{"compound": "trigonal ordered InP0.5Sb0.5(11-20)", "space_group": "P3m1", "system": "film thickness 8.9 Å", "method": "PBE+D3", "remark": "doubtful: it includes the strain energy of another functional's geometry", "surface energy σ [J/m2]": 0.4}
{"compound": "beta-Nb2N", "space_group": "P-31m", "system": "(10-10) surface, 9.1 Å film", "method": "revPBE", "remark": "doubtful: it includes the strain energy of another functional's geometry", "surface energy σ [J/m2]": 2.6}
{"compound": "monoclinic CaSb2", "space_group": "P2_1/m", "system": "neutral Sb-site vacancy (V_Sb) (8-fold site), Sb-rich case, periodic cell with 24 atoms", "method": "PET-OMat-S (machine-learned potential)", "defect formation enthalpy ΔH_f [eV]": 0.7}
{"compound": "trigonal GaAl5N6", "space_group": "P3m1", "system": "Si atom occupying an Al lattice site (Si_Al) (site 3 of 5), 5% Si doping", "method": "HSE03", "theoretical largest spacing between adjacent energy levels near the Fermi level [eV]": 4.069, "theoretical highest occupied to lowest unoccupied eigenvalue gap [eV]": 0.000}
{"compound": "orthorhombic HfZrNb2N4", "space_group": "Pmm2", "method": "DFT (PBE)", "remark": "doubtful: it includes the strain energy of another functional's geometry", "E_mix (ref. HfNbN2 and ZrNbN2, both P-6m2) [meV per atom]": 0.536}
{"compound": "In4Ga2P3As3", "space_group": "P3m1", "system": "Se substituting for P (site 1 of 3), 16.7% Se", "method": "DFT (PBEsol)", "unit cell dimension a [Å]": 4.175, "length of lattice vector c [Å]": 20.30, "average bond length at the dopant site (4 nearest neighbors) [Å]": 2.580, "change in average atomic volume [%]": 2.293}
{"compound": "hexagonal Ta5Si3", "space_group": "P63/mcm", "system": "neutral N interstitial, 32-atom cell, Ta-rich", "method": "DFT (r2SCAN)", "defect formation enthalpy ΔH_f [eV]": -3.6}
{"compound": "rhombohedral GdEuO2(11-20)", "space_group": "R3m", "system": "film thickness 3.8 Å", "method": "DFT (PBE)", "highest spin moment of any atom [μ_B]": 6.745}
{"compound": "orthorhombic ordered Mg0.5Cd0.5F2(100)", "space_group": "Cmmm", "system": "film thickness 3.5 Å", "method": "DFT (PBEsol)", "IP [eV]": 7.0}
{"compound": "tetragonal ZnTe", "space_group": "I-4m2", "system": "Cl atom occupying a Te lattice site (Cl_Te), biaxial ε_∥ = +1.2% on (001), 25% Cl", "method": "DFT (PBEsol)", "remark": "doubtful", "cell spin magnetic moment [μ_B]": 0.000, "highest spin moment of any atom [μ_B]": 0.000}
{"compound": "tetragonal WTaO4(100)", "space_group": "P-42_1m", "system": "film thickness 7.5 Å", "method": "DFT (r2SCAN)", "remark": "doubtful: it includes the strain energy of another functional's geometry", "surface energy σ [J/m2]": 1.4}
{"compound": "zinc-blende GaN", "system": "neutral H at an interstitial site (H_i), 32 atoms per supercell", "method": "DFT (PBE)", "maximum atomic displacement in the host lattice [Å]": 0.252}
{"compound": "alpha-quartz SiO2(0001)", "system": "film thickness 10.9 Å", "method": "DFT (PBEsol)", "theoretical VBM–CBM gap [eV]": 3.7, "lab value": "bulk SiO2 (quartz, P3121): band gap 9.0 eV (approximate)"}
{"compound": "α-GeSe", "space_group": "Pnma", "system": "freestanding sheet, 4L", "method": "rev-vdW-DF2", "IP [eV]": 4.7, "lab value": "GeSe (orthorhombic (GeS-type, Pnma)): ionisation energy 5.47 eV (photoemission)"}
{"compound": "rutile SnO2", "space_group": "P4_2/mnm", "system": "N atom occupying an O lattice site (N_O), 1/16 substitution", "method": "MACE-MPA-0 (machine-learned potential)", "substitution energy E_sub [eV]": 4.4}
{"compound": "hexagonal Si2CGe", "space_group": "P6_3mc", "method": "DFT (LDA)", "D(E) averaged from about 0.4 eV below to about 0.4 eV above E_F [states/eV per atom]": 0.165}